DFT results

La4LuSc3O12 in No. 2, -1% uniaxial strain along [001]
functional: DFT (PBEsol)
computed direct band gap: 3.781 eV

In3Ga4AlN8 in Pm
functional: HSE06+D3(BJ)-ATM
computed direct band gap: 1.702 eV

Li2TiO3 in No. 15, -2.4% biaxial strain in the (001) plane, other dimensions held
functional: optB88-vdW
computed direct band gap: 2.497 eV

wurtzite InP in P63mc, at 0.5 GPa
functional: HSE06@PBE
computed direct band gap: 1.189 eV
expt.: InP (P63mc): band gap 1.42 eV (nanostructure, 300 K, photoluminescence)

ordered Zn0.25Cd0.75Te in No. 215, -2.4% uniaxial strain along [110]
functional: r2SCAN+D3(BJ)
computed direct band gap: 1.390 eV

PAsO4 in No. 62, -2.4% biaxial strain in the (001) plane, other dimensions held
functional: HSE06@PBE
computed direct band gap: 6.261 eV

cubic perovskite SrZrO3, at 5 GPa, started as Pmmm
functional: GW (G0W0 from LDA)
computed direct band gap: 5.557 eV

BaAl2SnO6 in No. 155, at 5 GPa
functional: HSE06@PBE
computed direct band gap: 1.714 eV

Bi2BrICl4, 2D slab, +1% biaxial strain in its plane
functional: GLLB-SC
computed direct band gap: 5.128 eV

ilmenite-type CdSnO3, -0.5% biaxial strain in the (0001) plane
functional: HSE06@PBE
computed direct band gap: 2.783 eV
expt.: unstrained CdSnO3 (ilmenite, R-3): band gap 3.07 eV

Ga2B2N3As in No. 25
functional: GW (G0W0 from PBE)
computed direct band gap: 2.187 eV

ordered Ga0.75Al0.25As in No. 8, +1% biaxial strain in the (001) plane, other dimensions held
functional: DFT (PBE)
computed direct band gap: 0.641 eV
expt.: Ga0.75Al0.25As (alloy, F-43m): band gap 1.81 eV (film, 300 K, direct, reflectivity)

CO2 in No. 227
functional: HSEsol
computed direct band gap: 5.781 eV

Sr2HfZrO6 in No. 225
functional: GW (G0W0 from PBE)
computed direct band gap: 5.100 eV

YTaBr2Cl6 in No. 1, +1% uniaxial strain along [001]
functional: PBE+D3(BJ)
computed direct band gap: 1.695 eV

h-BN in No. 194, +2.4% uniaxial strain along [11-20]
functional: B3LYP
computed direct band gap: 5.132 eV
expt.: BN (hexagonal (h-BN), P63/mmc): smallest direct gap 6.4 eV (film, 300 K, photocurrent spectroscopy)

SnO2 in C2/m
functional: DFT (PBE)
computed direct band gap: 0.869 eV
expt.: SnO2 (tetragonal, P42/mnm): band gap 3.6 eV

ordered ZnS0.4Se0.6 in No. 119, +1.5% biaxial strain in the (100) plane
functional: hybrid DFT (HSE06)
computed direct band gap: 2.373 eV
expt.: ZnS0.4Se0.6 (alloy, F-43m): band gap 2.83 eV (film, optical transmittance)

In3Al2GaSe6, 2D slab
functional: DFT (PBEsol)
computed direct band gap: 1.739 eV

half-Heusler TiCoAs in No. 216, +1.5% shear strain between [001] and [110]
functional: GW (G0W0 from PBE)
computed direct band gap: 2.394 eV

cubic perovskite AlBiO3 in No. 221, at 10 GPa
functional: HSE06+D3(BJ)
computed direct band gap: 2.978 eV

K2HgO2 in No. 139
functional: HSE06@PBE
computed direct band gap: 3.872 eV

Ga2SeS, sheet
functional: HSEsol
computed direct band gap: 3.176 eV

CdZnSSe in No. 25
functional: DFT (PBEsol)
computed direct band gap: 0.899 eV
expt.: Cd0.5Zn0.5S0.5Se0.5 (wurtzite, P63mc): band gap 2.43 eV (film, 300 K, optical transmission)

Tl2As2SnS6 in P-3
functional: DFT (LDA)
computed direct band gap: 1.139 eV
expt.: optical gap 1.68 eV (at an unstated temperature, by diffuse reflectance)

SbNbO4 in No. 65, at 4 GPa
functional: DFT (PBEsol)
computed direct band gap: 0.322 eV
expt.: SbNbO4 (Pna21) at ambient pressure: band gap 3.1 eV (powder)

HfGe2SiO8 in P3m1
functional: hybrid DFT (HSE06)
computed direct band gap: 5.119 eV

Zn3InAlO6 in No. 160, +1% biaxial strain in the (0001) plane
functional: HSEsol
computed direct band gap: 2.979 eV

ordered Mg0.5Zn0.5O in No. 156, at 1.5 GPa
functional: DFT (r2SCAN)
computed direct band gap: 2.356 eV
expt.: Mg0.5Zn0.5O (alloy, P63mc): band gap 4.5 eV (film)

ordered Ga1.5Al0.5O3 in No. 8, -1.5% biaxial strain in the (001) plane
functional: DFT (LDA)
computed direct band gap: 2.952 eV
expt.: Ga1.5Al0.5O3 (alloy, monoclinic beta, C2/m): band gap 5.15 eV (film, XPS energy loss onset)

CaTiO3 in No. 221
functional: DFT (r2SCAN)
computed direct band gap: 2.777 eV
expt.: CaTiO3 (orthorhombic perovskite, Pnma): smallest direct gap 3.5 eV (Gamma-Gamma, approximate)

Bi2Te2Se, 2D slab, -0.8% biaxial strain in its plane
functional: WC
computed direct band gap: 1.212 eV